Calculated properties

r²SCAN50 predicts that ordered Mg0.75Cd0.25Te0.25S0.75 (space group R3m, No. 160) (uniaxial strain ∥ [11-20]: +0.5%) has a calculated smallest direct gap of 4.901 eV.
r²SCAN predicts that ordered ZnS0.6Se0.4 (space group Cm, No. 8) has a calculated band gap of 2.24 eV.
PBEsol on HSE06 bands+SOC predicts that AlSiCN (space group P3m1, No. 156) has a hole mobility at 300 K (in the basal plane) of 110.2 cm²/(V s), a hole mobility at 300 K (along the stress) of 110.2 cm²/(V s) and a hole mobility at 300 K (across the stress, on average) of 66.33 cm²/(V s).
r²SCAN gives FeScF6 (space group R-3, No. 148) a net magnetic moment of 0.62 μB per atom.
r²SCAN+SOC predicts that RbPSSe2 (space group Immm, No. 71) has a volume of 31.0 Å³ per atom.
BEEF-vdW gives LaScZn2 (space group P4/mmm, No. 123) a density of states within about 0.2 eV of the Fermi level of 1.112 states/eV per atom and a mean Fermi velocity of 2.549 10⁵ m/s.
PET-OMat-S (machine-learned potential) gives ScMgAu2 (space group P4/mmm) (remark: without LO-TO splitting) a highest zone-center phonon frequency of 240 cm⁻¹.
LDA gives rhombohedral beta-CuCNS a formation energy of 0.09 eV per atom.
HSE12s predicts that CaFe2O4-type SrY2O4 has a volume of 14.4 Å³ per atom. In experiments on SrY2O4 (Pnma), the volume is 14.58 Å³/atom (diffraction).
HSE03 predicts that KNa2TlBrCl3 (space group Pm, No. 6) has a mean electron effective mass of 0.75 electron masses.
LDA (VWN) predicts that Sr2CaSnTe4 (space group P2/m, No. 10) has a calculated band gap of 1.72 eV.
PBEsol predicts that Ba2ZnH6 (space group P-3m1, No. 164) has a volume of 12.8 Å³ per atom.
r²SCAN gives YNiB2 (space group Amm2, No. 38) (uniaxial strain ∥ [100]: +0.75%) a density of states within about 0.2 eV of the Fermi level of 0.562 states/eV per atom, a mean Fermi velocity of 2.841 10⁵ m/s, an energy relative to the unstrained cell of 0.450 meV/atom and a uniaxial stress, positive in tension of 1.264 GPa.
LAK gives SrTiF6 (space group Fm-3m) (on the lattice of SrSnF6) a calculated band gap of 5.47 eV.
HSE06 predicts that ordered Sc0.5In0.5N (space group Pmmn, No. 59) (uniaxial strain ∥ [001]: -2%) has a calculated smallest direct gap of 3.343 eV.
vdW-DF3-opt1 gives Pb2Cd2S3Te (space group Pm) (+4.5% uniaxial strain along [010]) a volume of 29.8 Å³ per atom.
OFR2 predicts that TiTaGaC (space group P-3m1, No. 164) has a formation energy of -0.73 eV per atom.
PBEsol gives Ta5Cu (space group P4/mmm, No. 123) a resistivity from phonons at 300 K (in the basal plane) of 22.33 μΩ cm, a resistivity from phonons at 300 K (along c) of 52.95 μΩ cm, an electron-phonon coupling constant λ of 0.833 and an electrons' mean free path at 300 K of 2.948 nm.
r²SCAN gives Sr3CoO6 (space group C2/m, No. 12) a calculated band gap of 0.00 eV.
Stillinger-Weber (force field) gives ordered Cd0.75Zn0.25Se0.5Te0.5 (space group Amm2, No. 38) a shear modulus (Hill average) of 25.24 GPa, a Young's modulus (Hill average) of 65.15 GPa, a Poisson's ratio (Hill average) of 0.291, a longitudinal speed of sound in a polycrystal of 3.848 km/s, a transverse speed of sound in a polycrystal of 2.090 km/s and an elastic Debye temperature of 225.2 K.
rev-vdW-DF2 gives ZrRu3B (space group Pm-3m) a volume of 13.9 Å³ per atom.
PET-OMAD-S (machine-learned potential) gives InGaSeS (space group Pm) a formation energy of -0.44 eV per atom.
r²SCAN+rVV10 gives TlInF2 (space group Imma, No. 74) (remark: doubtful) a hole mass (harmonic mean over directions) of 0.996 m_e.
HSE06 gives ordered Mg0.5Cd0.5SiAs2 (space group I-4, No. 82) a calculated band gap of 1.89 eV.
TM predicts that PdAgC2 (space group R-3m, No. 166) has a density of states within about 0.2 eV of the Fermi level of 0.473 states/eV per atom and a mean Fermi velocity of 3.657 10⁵ m/s.
r²SCAN predicts that NaPtAgGe2 (space group I-4m2, No. 119) (remark: without LO-TO splitting) has a highest zone-center phonon frequency of 232 cm⁻¹.
r²SCAN gives BeZn4S4Te (space group R3m) a hole mass (harmonic mean over directions) of 0.323 m_e.
PET-OMat-S (machine-learned potential) predicts that NaBC (space group P63/mmc, No. 194) ((0001) in-plane biaxial strain of +3%, no out-of-plane cell relaxation) has an energy relative to the unstrained cell of 27.35 meV/atom and a mean in-plane stress, positive in tension of 14.26 GPa.
PET-MAD-S 1.6 (machine-learned potential) gives PdCoO2 delafossite ((0001)-plane biaxial strain: +2.4%) a volume of 10.6 Å³ per atom.
HSE06 predicts that NbTa2 (space group Fd-3m, No. 227) has a highest zone-centre vibration of the computed cell of 268.9 cm⁻¹.
r²SCAN predicts that B2Al2N3As (space group Cmm2) has a volume of 10.3 Å³ per atom.
HSE06 gives ordered Ta1.5Nb1.5C2 (space group Amm2, No. 38) a density of states within about 0.4 eV of the Fermi level of 0.333 states/eV per atom, a highest zone-centre vibration of the computed cell of 575.5 cm⁻¹ and an energy of mixing from Nb3C2 and Ta3C2 in the P4/mbm structure of -5.913 meV/atom.